First-principles data

rVV10 predicts that a 2D sheet of ordered W0.5Mo0.5O3 (+1% biaxial strain in its plane) (remark: doubtful) has an electron affinity of 7.5 eV.
r2SCAN predicts that CaZrO3 (space group Cm) (-1.6% biaxial strain in the (010) plane) has a volume of 13 Å³ per atom. Measurements on unstrained CaZrO3 (Pm-3m) find a volume of 12.99 Å³/atom (diffraction).
AM05 gives TlCdLaMoO6 (space group F-43m) a hole mass (harmonic mean over directions) of 1.238 m_e.
PBE+D3(BJ) predicts that GaAl6As7 (space group R3m) (+3.38% shear strain between [0001] and [1-100]) has an electron effective mass of 0.10 electron masses.
PBEsol gives Al3Co (space group Pm-3m) (remark: doubtful) a mean Fermi velocity of 5.517 10⁵ m/s.
PET-OMat-S (machine-learned potential) gives IrPdNi2Si2Ge2 (space group Pm) a bulk modulus of 151 GPa.
LDA predicts that Pb2TeS (space group R-3m) has a calculated band gap of 0.4 eV.
LDA predicts that hexagonal gallium monophosphide has a calculated smallest direct gap of 1.117 eV. In the lab, GaP (wurtzite, P63mc) shows a band gap of 2.13 eV (nanostructure, 4 K).
GFN1-xTB (tight binding) predicts that ordered Si0.125Ge0.875 (space group P-43m) has a volume of 24 Å³ per atom.
PBE predicts that rutile-type manganous fluoride has a largest spin moment on one atom of 4.441 μB. As measured, it has an ordered moment of 5 μB (rutile, for Mn).
LDA gives ordered GaTe0.25Se0.75 (space group P3m1) an electron effective mass of 0.09 electron masses.
r2SCAN predicts that AgGaSSe (space group C2) (C2 order) has a hole mass (harmonic mean over directions) of 0.353 m_e.
r2SCAN gives VPtNi (space group Imm2) a density of states within about 0.2 eV of the Fermi level of 0.745 states/eV per atom and a mean Fermi velocity of 3.823 10⁵ m/s.
PBE gives V6O13 (space group C2/m) (-1.5% biaxial strain in the (001) plane, other dimensions held) a magnetic moment of 0.2 μB per atom.
GW (G₀W₀@LDA) gives ordered MoSe1.5Te0.5 (space group P3m1) (-1% uniaxial strain along [11-20]) (remark: doubtful) a calculated smallest direct gap of 1.288 eV. When MoSe1.5Te0.5 (alloy, P63/mmc) is measured, the optical gap is 1.42 eV (1 layer, photoluminescence peak).
revPBE gives hexagonal GST225 (remark: doubtful: the k-points may have missed a band edge, or a crossing of bands) a calculated band gap of 0.2 eV. In experiments on it, the optical gap is 0.5 eV (hexagonal).
PBEsol predicts that CoCuGeSi (space group Pmc2_1) (+1.2% uniaxial strain along [010]) has a longest distance from Ge to its first shell of neighbours of 2.720 Å and a mean transverse strain of -0.347 %.
r2SCAN gives GeTiO3 (space group Amm2) a volume of 12 Å³ per atom.
PBE gives WC-type molybdenum monocarbide a density of states within about 0.2 eV of the Fermi level of 0.217 states/eV per atom, a mean Fermi velocity of 5.512 10⁵ m/s, a shear modulus (Hill average) of 245.1 GPa, a Young's modulus (Hill average) of 595.5 GPa, an elastic constant C11 of 623.8 GPa and an elastic constant C12 of 201.6 GPa.
PBE gives Au3Ag2Sn (space group C2/m) (+2.4% biaxial strain in the (001) plane) a density of states within about 0.2 eV of the Fermi level of 0.269 states/eV per atom.
r2SCAN gives NaH2N (space group P4_2/ncm) an electron effective mass of 0.39 electron masses.
PBEsol predicts that MgGa2S2Se2 (space group C2) (+2.25% biaxial strain in the (001) plane) has a volume of 24 Å³ per atom.
WC gives Ga5AlN5P (space group P3m1) a calculated band gap of 0.0 eV.
PW91 predicts that a 2D sheet of TaReS2Se2 has an ionization energy of 5.5 eV.